Simulation summary

PbTaSbO6 in #149 | r2SCAN meta-GGA | ΔEf: -2.1 eV per atom
MnWSb7(BF4)7F36 in #35 | r²SCAN+rVV10 | ΔEf: -2.6 eV per atom
CoOsP in #62 | r2SCAN meta-GGA | ΔEf: -0.2 eV per atom
LaPd6Sn in #123 | r2SCAN meta-GGA | ΔEf: -0.6 eV per atom
TlAsO2 in Ama2 | r2SCAN meta-GGA | ΔEf: -1.1 eV per atom
Nb3Al2C2 in #139 | r2SCAN meta-GGA | ΔEf: -0.4 eV per atom
LaOI in I4/mmm | r2SCAN meta-GGA | ΔEf: -3.1 eV per atom
Zn23Cr7HfGeN32 in Cm | r2SCAN meta-GGA | ΔEf: -0.3 eV per atom
InSeF in #12 | r²SCAN+rVV10 | ΔEf: -1.6 eV per atom
Ba4Zn3Al4Si16 in P-43n | r2SCAN meta-GGA | ΔEf: -0.2 eV per atom
CsNb9C6Se6 in #162 | r2SCAN meta-GGA | ΔEf: -0.8 eV per atom
aluminium tetraoxycarbide (Al4CO4) in #36 | r²SCAN+rVV10 | ΔEf: -2.5 eV per atom [experiment: formation enthalpy = -2303 kJ/mol (powder, 298.15 K, vapour pressure measurements)]